Substitutional O on the N site (O_N) (site 4 of 8) in monoclinic Hf5Zr2NbN8 in Pm, no. 6 (dopant: O, 12.5%) was studied in GGA-PBE, where its N(E) within ~0.4 eV of EF equals 0.309 states/eV per atom.
Within vdW-DF-cx, monoclinic ordered SnTe0.5SSe0.5 in Cm, no. 8 (remark: doubtful) is found to have a N(E) within ~0.2 eV of EF of 0.130 states/eV per atom.
LiNbO3-type ZnSnO3 in R3c, no. 161 was studied in HSE06 hybrid DFT, where its theoretical bandgap equals 2.97 eV. As measured, it has a band gap of 3.4 eV.
a rhombohedral ordered HgSe0.5Te0.5(11-20) slab in R3m, no. 160 (11.2 Å thick film) was studied in HSEsol, where its theoretical bandgap equals 0.89 eV.
Within GGA-PBEsol, beta-GaN is found to have a shear modulus (VRH average) of 106.4 GPa, a Young's modulus (Voigt–Reuss–Hill average) of 268.6 GPa, an elastic constant C11 of 270.3 GPa, an elastic constant C12 of 147.1 GPa, an elastic constant C44 of 153.3 GPa and a polycrystalline Poisson's ratio ν (Hill average) of 0.262. Experimentally, it has a C11 of 285 GPa (4.7 K, picosecond acoustics). Experimentally, GaN (F-43m) has a Young's modulus of 293 GPa (film, Berkovich nanoindentation), a C12 of 149 GPa (film, 515 nm, 295 K, surface Brillouin scattering) and a C44 of 157.7 GPa (film, 515 nm, 295 K, surface Brillouin scattering). Experimentally, GaN (P63mc) has a shear modulus of 118 GPa and a Poisson's ratio of 0.255 (isotropic average of measured elastic constants).
The (001) surface of β-TaNO in P21/c (10.1 Å film) was studied in DFT-LDA, where its average nearest-neighbour interatomic distance equals 1.962 Å, its film thickness (nucleus to nucleus) equals 9.816 Å and its shortest interatomic distance equals 1.899 Å.
Within r2SCAN+SOC, neutral Pt on the Si site (Pt_Si) in orthorhombic TiPtSi in Pnma, no. 62 (supercell size: 24 atoms, reference: pure elements) (remark: doubtful: it includes the strain energy of another functional's geometry) is found to have a formation energy of 1.99 eV.
a hexagonal CoCu(10-10) slab in P63/mmc, no. 194 (6.4 Å thick film) was studied in GGA-PBEsol, where its net spin moment equals 0.82 μ_B/atom.
Within HSE06 hybrid DFT, the (11-20) surface of ScTlS2 in P63/mmc (9.5 Å film) is found to have an EA of 2.38 eV.
Ni substituting for Fe in ScBi2FeO6 in R3 (1 in 4) was studied in GGA-PBE, where its theoretical widest band gap in the vicinity of the Fermi level equals 0.613 eV and its theoretical HOMO-LUMO energy gap ΔEHL equals 0.000 eV.
ScTaB2 in Pmn21 was studied in MS2 (remark: doubtful: it includes the strain energy of another functional's geometry), where its ΔEf equals -0.61 eV atom⁻¹.
Within r2SCAN meta-GGA, an orthorhombic Ta2MoCN2(010) slab in Amm2, no. 38 (18.2 Å thick film) is found to have an average nearest-neighbour interatomic distance of 2.047 Å, a film thickness (nucleus to nucleus) of 17.21 Å and a shortest interatomic distance of 1.982 Å.
Within GGA-PBEsol, a (110) film of Sc2BC2 (ca. 9 Å thick, outermost scandium exchanged for lithium) is found to have a N(E) within ~0.2 eV of EF of 0.375 states/eV per atom.
a rhombohedral ordered SnSe0.5Te0.5(11-20) slab in R-3m, no. 166 (10.8 Å thick film) was studied in GGA-PBE (remark: doubtful), where its work function equals 4.28 eV.
Substitutional C on the N site (C_N) (site 1 of 6) in trigonal YAl3In2N6 in P3m1, no. 156 (1 in every 24 substituted) was studied in GGA-PBE (remark: doubtful: it includes the strain energy of another functional's geometry), where its substitution energy equals 4.18 eV.
Within AM05, the (10-10) surface of Ba3NBi in P63/mmc (13.5 Å film) is found to have an IP of 2.32 eV.
monoclinic Pb2SeSO6 in Pm, no. 6 was studied in GGA-PBEsol, where its CBM effective mass equals 0.56 mₑ.
an orthorhombic IrSbS(100) slab in Pmn21, no. 31 (3.8 Å thick film) was studied in HSE06@PBE, where its EA equals 4.45 eV.
a trigonal In3PAsSb(11-20) slab in P3m1, no. 156 (6.5 Å thick film) was studied in MACE-MPA-0 (machine-learned potential), where its γ_surf equals 0.43 J m-2.
Within GGA-PBE, a Mo(110) slab (11.2 Å thick film) is found to have a work function of 4.49 eV. In the lab, it shows a work function of 4.95 eV ((110) face).
Within HSE06@PBE, AlGaAs2 in P-4m2 is found to have a theoretical bandgap of 1.57 eV.
A neutral Mo-site vacancy (V_Mo) (next to 6 Te) in hexagonal MoSeTe in P-6m2, no. 187 (supercell size: 24 atoms, reference: pure elements) was studied in DFT-LDA (remark: doubtful: it includes the strain energy of another functional's geometry), where its formation energy equals 2.79 eV.
A neutral Ti-site vacancy (V_Ti) in orthorhombic GeTiO4 in Cmmm, no. 65 (supercell size: 24 atoms, reference: pure elements) was studied in MACE-MPA-0 (machine-learned potential), where its formation energy equals 14.11 eV.
Within r2SCAN meta-GGA, substitutional Ga on the Pb site (Ga_Pb) in monoclinic Sn2PbSi in P21/m, no. 11 (1 in every 8 substituted) is found to have a lattice parameter a of 7.820 Å, a cell parameter along the b axis of 4.427 Å, a c of 7.832 Å, an average nearest-neighbor distance at the 4-coordinate dopant site of 2.610 Å and a ΔV/V (per-atom volumes) of -2.066 %.